{"formula": "Sr-Pd-In compound SrPdIn2", "sg": "Cmcm, No. 63", "case": "(130) slab", "xc": "DFT (r2SCAN)", "surface energy [J/m²]": 0.7}
{"formula": "lead gold titanium oxide Pb27AuTi2O33", "sg": "P1, No. 1", "xc": "r2SCAN+rVV10", "shear modulus [GPa]": 19, "Young's modulus [GPa]": 49}
{"formula": "beryllium cadmium tin phosphide BeCdSn2P4", "sg": "I-4, No. 82", "case": "(100) slab", "xc": "the study of adsorption in HSE06 (starting from r2SCAN's structures)", "adsorption energy of O by HSE06 [eV]": -0.84, "adsorption energy of S by HSE06 [eV]": -0.78, "adsorption energy of O less that of S by HSE06 [eV]": -0.07}
{"formula": "Zr-Cu compound Zr2Cu", "sg": "C2/m, No. 12", "case": "(40-1) slab", "xc": "DFT (r2SCAN)", "surface energy [J/m²]": 1.8}
{"formula": "Ba3As2P", "sg": "P-62m, No. 189", "xc": "hybrid DFT (HSE06)", "theoretical band gap [eV]": 1.0}
{"formula": "vanadium chromium silicide V2Cr3Si3", "sg": "Ibam, No. 72", "case": "(011) slab", "xc": "DFT (r2SCAN)", "surface energy [J/m²]": 2.0}
{"formula": "chromium tantalum nitride CrTa11N12", "sg": "R32, No. 155", "xc": "DFT (PBEsol)", "density [g/cm³]": 14.66, "energy above competing phases [meV/atom]": 37, "states at Fermi level [per eV per atom]": 0.16}
{"formula": "(011) barium orthoplumbate surface", "sg": "Pbam, No. 55", "xc": "DFT (r2SCAN)", "surface energy [J/m²]": 0.6}
{"formula": "Pt3B", "sg": "P6322", "case": "(0001) surface", "xc": "DFT (r2SCAN)", "adsorption energy of CO by r2SCAN [eV]": -1.888}
{"formula": "strontium gallium oxide Sr3Ga2O6", "sg": "I4/mmm, No. 139", "xc": "hybrid DFT (HSE06)", "least vertical distance from the electrons' band to the next, near its edge, in HSE06, up to 5 eV [eV]": 1.54}
{"formula": "monoclinic zirconium oxide", "sg": "P21/c, No. 14", "xc": "DFT (r2SCAN)", "depth of the self-trapped hole's level [eV]": 1.17, "hole self-trapping energy [eV]": 0.372}
{"formula": "FeCo2", "sg": "P4/mmm", "case": "(103) surface", "xc": "DFT (r2SCAN)", "work function [eV]": 4.8}
{"formula": "zirconium copper oxide Zr4Cu2O", "sg": "Fd-3m, No. 227", "xc": "r2SCAN+rVV10", "volume [Å³ per atom]": 16}
{"formula": "lead magnesium zinc selenide PbMg12Zn11Se24", "sg": "Pm, No. 6", "xc": "HSEsol", "net moment [μB per atom]": 0.0}
{"formula": "Lu2O2S", "sg": "P-3m1", "case": "(01-11) surface", "xc": "r2SCAN+rVV10", "semilocal electron affinity [eV]": 2.28, "semilocal ionisation energy [eV]": 5.72}
{"formula": "V-Cr compound VCr", "sg": "Pm-3m, No. 221", "xc": "DFT (r2SCAN)", "net moment [μB per atom]": 0.4}
{"formula": "TlSrVO4", "sg": "P212121", "xc": "an estimate of Ce³⁺'s light (PBEsol ΔSCF and a learned potential's force constants)", "estimated Stokes shift of Ce³⁺ [eV]": 0.76, "estimated width of each of Ce³⁺'s two emission bands at 300 K [meV]": 362}
{"formula": "zirconium aluminum nitride Zr3Al2N", "sg": "P4132, No. 213", "case": "(110) slab", "xc": "DFT (r2SCAN)", "surface energy [J/m²]": 1.9}
{"formula": "potassium copper telluride K2Cu2Te5", "sg": "Cmcm, No. 63", "xc": "DFT (r2SCAN)", "shear modulus [GPa]": 15, "Young's modulus [GPa]": 38}
{"formula": "La-Hg-Ga compound LaHgGa", "sg": "P63mc, No. 186", "case": "(10-13) slab", "xc": "DFT (r2SCAN)", "surface energy [J/m²]": 1.0}
{"formula": "MgVO3", "sg": "Pnma", "xc": "r2SCAN+U", "shear modulus [GPa]": 115, "Young's modulus [GPa]": 290}
{"formula": "La-Cd-Bi compound La2CdBi4", "sg": "P-4m2, No. 115", "xc": "r2SCAN+rVV10", "volume [Å³ per atom]": 32}
{"formula": "(10-10) NiAs-type titanium(II) sulfide surface", "xc": "DFT (PBEsol)", "surface energy [J/m²]": 1.3}
{"formula": "lithium strontium antimonide LiSrSb", "sg": "Pnma, No. 62", "xc": "DFT (r2SCAN)", "volume [Å³ per atom]": 28, "expt.": "volume 27.29 Å³/atom (diffraction)"}